alpha-Si3N4 in P31c, +1% biaxial strain in the (0001) plane; DFT-PBE; strain along the (0001) plane normal -0.532 %
Ag2CuSn in Pm; DFT-PBE; E_f 0.0 eV/atom
4H-SiC, starting from P63mc structure 2; DFT-PBEsol; volume per atom 10 Å³ per atom [experiment: SiC (R3m): volume = 10.35 Å³/atom (diffraction)]
TiVSi4 in Amm2; PET-OMat-S (machine-learned potential); arithmetic mean of the Voigt and Reuss shear moduli 83.52 GPa; Young's modulus E in the Hill approximation 209.5 GPa; Poisson's ratio ν_H in the Hill approximation 0.254; longitudinal sound speed in the polycrystalline material 7.717 km s⁻¹; polycrystalline shear wave velocity 4.430 km s⁻¹; Debye temperature derived from elastic moduli 611.8 K
Co5Pd in P-3m1, -0.8% [1-100] uniaxial strain; DFT-PBEsol; cell parameter a 2.516 angstrom; cell parameter along the c axis 24.34 angstrom; mass density 9.927 g/cm3; mean nearest-neighbor separation 2.437 angstrom; minimum first-shell distance around Pd 2.516 angstrom; longest Pd–neighbour distance in the first coordination sphere 2.852 angstrom
HfGe2NbO8 in C222, +1.2% [010] uniaxial strain; DFT-PBE; average DOS within approximately ±0.4 eV of the Fermi level 0.235 states/eV per atom; E_strained − E_unstrained 0.457 meV/atom; applied uniaxial stress (σ > 0 for tension) 1.196 GPa
MoVS3Te, two-dimensional (2D) nanosheet, strained +1.2% along both in-plane axes; DFT-PBEsol; mean nearest-neighbor separation 2.413 angstrom; thickness between the outermost atoms 3.365 angstrom; minimum first-shell distance around Te 2.694 angstrom; longest Te–neighbour distance in the first coordination sphere 2.705 angstrom
MgCoO2 in Pmc21; PET-OMat-S (machine-learned potential) (remark: not the ground state); arithmetic mean of the Voigt and Reuss shear moduli 36.67 GPa; Young's modulus E in the Hill approximation 99.89 GPa
AgScO2 in P4/mmm; PBE+D3(BJ) (remark: doubtful); average DOS within approximately ±0.2 eV of the Fermi level 0.376 states/eV per atom
NbW3C2N2 in Pmm2, -2% biaxial strain parallel to (001); PET-OMat-S (machine-learned potential); E_strained − E_unstrained 22.26 meV/atom; direction-averaged in-plane stress σ_ip (positive for tension) -17.17 GPa
marcasite-type RuAs2 in Pnnm, -0.75% [010] uniaxial strain; SevenNet-l3i5 (machine-learned potential); volume per atom 17 Å³ per atom [experiment: unstrained RuAs2 (Pnnm): volume = 16.61 Å³/atom (diffraction)]
MnSnSe3 in R3; MACE-MPA-0 (machine-learned potential); elastic stiffness constant C44 11.39 GPa; Poisson's ratio ν_H in the Hill approximation 0.279; longitudinal sound speed in the polycrystalline material 3.119 km s⁻¹; polycrystalline shear wave velocity 1.728 km s⁻¹; Debye temperature derived from elastic moduli 196.4 K
Mn3Al in I4/mmm; DFT-PBEsol; net magnetization 0.4 Bohr magnetons per atom
CuBiC2O6 in R-3; PBE+D3(BJ) (remark: doubtful: it includes the strain energy of another functional's geometry); E_f -1.2 eV/atom
K2CuFeCl6 in P4/mmm; AM05; volume per atom 23 Å³ per atom
ZrGeO4 in P21; rigid-ion Morse (force field) (remark: doubtful: it relaxed to a cell whose proportions differ from the given one's by over 8%; without LO-TO splitting); highest-frequency Γ mode without LO–TO splitting 922 1/cm [experiment: ZrGeO4 (I41/a): highest zone-centre phonon = 802 cm⁻¹ (powder, Raman spectroscopy)]
BaSrMg4As4 in P-3m1; revPBE; electron effective mass m* 0.48 m₀
K2BaMgP2O8 in P-3m1, -1% biaxial strain in the (0001) plane; DFT-r2SCAN; cell parameter a 5.371 angstrom; cell parameter along the c axis 7.250 angstrom; mass density 3.940 g/cm3; mean nearest-neighbor separation 1.827 angstrom; minimum first-shell distance around Mg 2.092 angstrom; longest Mg–neighbour distance in the first coordination sphere 2.092 angstrom
HfZr2C3 in P-3m1; DFT-PBE; ρ × λ parallel to the c axis 29.77 10⁻¹⁶ Ω m²
PbGeCTe in R3m; rVV10; calculated energy gap 0.0 eV
Pd2Si in Fm-3m, biaxially strained by +1.5% in the (001) plane, cell otherwise fixed; DFT-PBEsol; lowest zone-center optical phonon frequency (negative if imaginary) 176.7 1/cm
NaCoAsO4 in R-3; PBE+U; net magnetization 0.4 Bohr magnetons per atom
ordered GaSe0.5S0.5 in P-6m2; PET-OMat-S+D3(BJ) (machine-learned potential); E_f -0.6 eV/atom
Al3As2Sb in I-4m2, -0.75% [001] uniaxial strain; DFT-r2SCAN; hole effective mass m_h* harmonically averaged over directions 0.242 m₀; E_strained − E_unstrained 0.310 meV/atom; applied uniaxial stress (σ > 0 for tension) -0.527 GPa